With RPBE, we obtain for cubic MnNi₃N in Pm-3m, #221 (remark: on (100)) a PZC (RPBE) of -0.42 V and an electrochemical double layer capacitance per unit area at the RPBE level of 23.2 μF/cm².

With r2SCAN meta-GGA, we obtain for monoclinic Ba₃Sr₂Sc₄NbO₁₃ in P2/m, #10 a V/N of 15 Å³ per atom.

Calculations on orthorhombic Mg₂SiO₄ in Imma, #74 with HSE06 hybrid DFT yield a calculated min. direct gap of 6.60 eV, a volumetric mass density of 3.49 g cm⁻³ and a signed distance to the hull of all other phases (positive above) of 52 meV atom⁻¹. Experiment gives Mg2SiO4 (forsterite, Pnma) a band gap of 8.7 eV (300 K, normal-incidence specular reflectance) and a density of 3.214 g/cm³ (298 K).

With r2SCAN meta-GGA, we obtain for triclinic LiTaO₃ in P-1, #2 a volumetric mass density of 6.74 g cm⁻³ and a cohesive energy (E_coh) of 6.47 eV atom⁻¹. In the lab, LiTaO3 (R3c) shows a density of 7450 kg/m³ (single crystal, trigonal 3m).

Calculations on tetragonal Rb₉Mg₃H₁₄F in I4/mcm, #140 with HSE06 hybrid DFT yield a calculated band gap with SOC of 4.10 eV.

Calculations on GaCrSe3 in R3m with r²SCAN+rVV10 yield a volumetric mass density of 5.35 g cm⁻³, a signed distance to the hull of all other phases (positive above) of 19 meV atom⁻¹ and a cohesive energy (E_coh) of 3.74 eV atom⁻¹.

Calculations on rhombohedral Zr₂Ti₂N₃ in R-3m, #166 with r2SCAN meta-GGA yield a formation energy from the elements of -1.7 eV atom⁻¹.

Calculations on triclinic HgTeO₃ in P-1, #2 with HSE06 hybrid DFT yield a calculated min. direct gap of 3.82 eV and a calculated band gap with SOC of 3.54 eV.

With r²SCAN+rVV10, we obtain for monoclinic TaS₃ in P2₁/m, #11 (spin-paired calculation) a V/N of 19 Å³ per atom. In experiments on TaS3 (C2/m), the volume is 19.46 Å³/atom (293 K, diffraction).

Calculations on berndtite (SnS₂) in P-3m1, #164 with r²SCAN+D4 yield an energy barrier for interlayer sliding of 1.50 meV/Å^2 and an interlayer sliding barrier (at the harder gap if there are two) of 1.50 meV/Å^2.

With DFT (PBEsol), we obtain for cubic La₂AgSb₃O₁₁ in Pn-3, #201 a formation energy from the elements of -1.9 eV atom⁻¹.

With evGW0, we obtain for orthorhombic NbVO₅ in Pnma, #62 a calculated band gap of 3.8 eV.

With PBE0, we obtain for tetragonal YOBr in P4/nmm, #129 a formation energy from the elements of -3.1 eV atom⁻¹.

Calculations on orthorhombic Zn₃AsTe₂(100) surface in Cmc2₁, #36 with r2SCAN meta-GGA yield a surface energy of 0.3 J m-2.

Calculations on Rb5Ag42 in Cmmm with r²SCAN+rVV10 yield a formation energy from the elements of 0.0 eV atom⁻¹.

With r2SCAN meta-GGA, we obtain for monoclinic LaMgAl₃C₂N₂(201) surface in C2/m, #12 (remark: on (201), C next to La, H to N) an energy of dissociatively adsorbed CH₄ with adjacent fragments, using the r²SCAN functional of -0.05 eV.

With DFT (PBEsol), we obtain for Zr19Te20 in R3m a V/N of 24 Å³ per atom.

Calculations on KSr2Nb3Ru8Sn5 in P4/mmm with r2SCAN meta-GGA yield a shear modulus of elasticity of 28 GPa and a Young's modulus of 71 GPa.

With r²SCAN+rVV10, we obtain for trigonal LiRu₂Cu in P-3m1, #164 a volumetric mass density of 8.36 g cm⁻³, a signed distance to the hull of all other phases (positive above) of 113 meV atom⁻¹, a cohesive energy (E_coh) of 4.67 eV atom⁻¹ and an electronic density of states at the Fermi level N(E_F) of 0.75 per eV per atom.

With r2SCAN meta-GGA, we obtain for tetragonal Mg₃Pt₆Ga₂Bi in I4/mmm, #139 a formation energy from the elements of -0.7 eV atom⁻¹.

Calculations on orthorhombic RuOsSi₄ in Cmce, #64 with r2SCAN meta-GGA yield a V/N of 14 Å³ per atom.

Calculations on HfNb2C3 in P-3m1 with r2SCAN meta-GGA yield a formation energy from the elements of -0.8 eV atom⁻¹.

With r2SCAN meta-GGA, we obtain for rhombohedral Sc₃CrO₆(11-23) surface in R-3, #148 a surface energy of 1.5 J m-2.

Calculations on K2CaSnSe4 in I-42m with r²SCAN+rVV10 yield a mean specific surface energy of the Wulff polyhedron of 0.42 J m-2, a relative area of the most exposed facet family in the Wulff construction of 34 %, a flatness of the Wulff construction of 1, an elongation of the equilibrium crystal habit of 1.64, an ECS sphericity of 0.91 and an E_f of a 5 nm nanoparticle of -1.242 eV atom⁻¹.

Calculations on monoclinic Cd₅(BO₃)₂F₄ in P2₁/c, #14 with HSE06 hybrid DFT yield a calculated band gap of 3.5 eV.

With HSE06 hybrid DFT, we obtain for rhombohedral NdAc₃Fe₂Ga₂O₁₂ in R32, #155 (remark: 4f moments left out) a largest site-resolved magnetic moment of 3.98 μ_B, a spontaneous magnetization of 0.00 T and an energy of the lowest non-ferromagnetic order relative to the ferromagnetic state of -129 meV per magnetic atom.

Calculations on orthorhombic Ga₂O₃ in Pbcn, #60 with derived from HSE06, and from the study of doping limits (r²SCAN, against HSE06's band edges) yield a separation of the n-type and p-type Fermi-level pinning energies of 3.11 eV.

Calculations on rhombohedral Y₆NbO₁₂ in R-3, #148 with r2SCAN meta-GGA yield a volumetric mass density of 5.29 g cm⁻³, a signed distance to the hull of all other phases (positive above) of 30 meV atom⁻¹, a cohesive energy (E_coh) of 7.05 eV atom⁻¹ and an electronic density of states at the Fermi level N(E_F) of 0.45 per eV per atom.

Calculations on orthorhombic ErCo₃Si₂ in Imma, #74 (compare: mixture) with DFT (PBEsol) (remark: 4f levels left out) yield a V_0 (PBEsol) of 12.98 Å³ per atom and a PBEsol formation enthalpy ΔH_f at 0 K of -0.804 eV atom⁻¹.

Calculations on the (101) surface of FeCo2Si3 in Pnma with r2SCAN meta-GGA yield an E_vac − E_F of 5.0 eV.

With r²SCAN+rVV10, we obtain for tetragonal Li₂VF₆ in P4₂/mnm, #136 a volumetric mass density of 3.25 g cm⁻³, a signed distance to the hull of all other phases (positive above) of -40 meV atom⁻¹ and a cohesive energy (E_coh) of 4.74 eV atom⁻¹.

With DD-r²SCANH with spin-orbit coupling, we obtain for orthorhombic CuAl₂PN₄ in Pmn2₁, #31 a calculated band gap of 4.5 eV.